Simulation summary

Crystal	Space group	System	Theory	Remark	Result	experiment
monoclinic Al₂PSb	Cm	-	DFT (PBEsol)	doubtful: it includes the strain energy of another functional's geometry	energy of formation -0.32 eV per atom	-
AgPS3	C2/m	(010) surface, 10.1 Å film	DFT (PBEsol)	-	electron affinity 3.92 eV	-
Ga₃Te₂Se	-	point defect Sb_Te (site 4 of 4) in a sheet, 25% Sb	DFT (PBE)	doubtful	work function 4.95 eV	-
trigonal hafnium boride HfB₂	P3̄m1	point defect Nᵢ⁰, 54-atom cell, B-rich	LAK	doubtful: it includes the strain energy of another functional's geometry	defect formation energy 4.32 eV	-
VSi3C4	P3m1	neutral Si vacancy (site 2 of 3), 32-atom cell	DFT (PBE)	-	mean outward shift of the defect site's first shell of neighbours 0.225 Å; largest shift of a host atom 0.233 Å	-
rhombohedral Zr₂CN	R3̄m	-	r2SCAN meta-GGA	-	density of states within about 0.2 eV of the Fermi level 0.235 states/eV per atom; mean Fermi velocity 8.646 10⁵ m/s	-
BaS2	C2/c	(010) surface, 4.8 Å film	PBE+D4	-	electron affinity 3.43 eV	-
trigonal titanium osmium phosphide TiOsP	P31m	point defect v_Os⁰, 27-atom cell, from the pure elements	DFT (PBE)	doubtful: it includes the strain energy of another functional's geometry	defect formation energy 0.43 eV	-
C49-TiSi₂(001) slab	-	7.1 Å film	DFT (PBE)	-	surface energy 1.67 J/m²	-
tetragonal calcium lead fluoride Ca₃PbF₈	P4/mmm	point defect Fᵢ⁰, 24-atom cell, from the pure elements	DFT (PBE)	-	defect formation energy -0.32 eV	-
hexagonal WPI	P6₃mc	-	PBE+D3(BJ)	-	energy of formation 0.01 eV per atom	-
monoclinic Zn₃CdS₃Se	Cm	point defect Cl_Se, under +1.6% of biaxial strain in the (001) plane (on the ordered crystal's own axes), 1 in 4	DFT (PBE)	-	substitution energy 1.04 eV	-
L12 AuAg3	Pm-3m	-	DFT (PBEsol)	-	density of states within about 0.2 eV of the Fermi level 0.261 states/eV per atom	-
wurtzite CdSe(112̄0) slab	P6₃mc	8.6 Å film	HSE06@PBE	-	calculated smallest direct gap 2.371 eV	bulk CdSe (P63mc): band gap 1.7 eV (300 K)
IrRu	R-3m	Pt substituting for Ru, 1 in 16	SevenNet-l3i5 (machine-learned potential)	-	substitution energy -0.16 eV	-
FeCoNi	P3m1	neutral Ni-on-Fe antisite, 27-atom cell, from the pure elements	r2SCAN meta-GGA	doubtful: it includes the strain energy of another functional's geometry	defect formation energy -0.18 eV	-
monoclinic magnesium cadmium zinc oxide MgCd₂ZnO₄	Pm	point defect As_O (next to 1 Cd, 1 Mg and 2 Zn), 6.25% As	DFT (PBEsol)	-	net spin moment of the cell 1.01 μB; largest spin moment on one atom 0.289 μB	-
orthorhombic bismuth selenide Bi₂Se₃(100) slab	Pnma	17.5 Å film	r2SCAN+rVV10	-	electron affinity 4.28 eV	-
rhombohedral indium gallium magnesium oxide InGaMgO₄(112̄0) slab	R3m	8.4 Å film	HSE06 hybrid DFT	-	calculated band gap 3.35 eV	-
monoclinic indium gallium telluride InGa₅Te₆	Cm	-	r2SCAN+rVV10	doubtful: it includes the strain energy of another functional's geometry	energy of formation -0.41 eV per atom	-
monoclinic Ru₂GeSi	P2₁	-	PET-OMAD-S+D3(BJ) (machine-learned potential)	-	energy of formation -0.58 eV per atom	-
rhombohedral magnesium zinc indium oxide MgZn₂In₂O₆	R3m	point defect N_O (next to 1 In and 3 Zn), 5.56% N	DFT (PBEsol)	-	net spin moment of the cell 1 μB; largest spin moment on one atom 0.246 μB	-
AlZr₂C MAX phase	-	-	DFT-LDA	-	density of states within about 0.4 eV of the Fermi level 0.413 states/eV per atom	-
LaB4C2	Amm2	-	DFT (PBE)	-	lattice constant a 3.964 Å; lattice constant b 6.003 Å; lattice constant c 5.675 Å	-
hexagonal In-Bi compound In₂Bi(112̄0) slab	P6₃/mmc	11.0 Å film	DFT (PBE)	-	surface energy 0.31 J/m²	-
tetragonal scandium indium nitride Sc₃InN₄	P4/mmm	point defect O_N (next to 1 In and 5 Sc), 1 in 16	DFT (PBEsol)	-	calculated widest gap near the Fermi level 0.295 eV; calculated gap between filled and empty levels 0.000 eV	-
trigonal scandium vanadium nitride Sc₂VN₃	P3̄m1	point defect Hf_V, 1 in 4	DFT-LDA	-	lattice constant a 3.059 Å; lattice constant c 7.519 Å; mean distance from the doped site to its 6 nearest neighbours 2.153 Å; change in volume per atom 3.167 %	-
orthorhombic AlNaAsI	Fmmm	-	DFT (PBE)	-	hole mass (harmonic mean over directions) 1.109 m_e	-
tetragonal lithium titanium oxide LiTi₂O₄	I4₁/amd	-	GFN1-xTB (tight binding)	-	density of states within about 0.4 eV of the Fermi level 0.502 states/eV per atom	-
monoclinic silver sulfide AgS(010) slab	C2/c	4.2 Å film	DFT (PBEsol)	-	surface energy 0.79 J/m²	-
cubic ZrN	-	-	DFT (PBE)	-	volume 12.0 Å³ per atom	volume 11.99 Å³/atom (diffraction)
triclinic Sn₃Se₂S₄	P1̄	two-dimensional (2D) nanosheet, 2 layers	PBE+D3(BJ)	-	calculated smallest direct gap 1.220 eV	-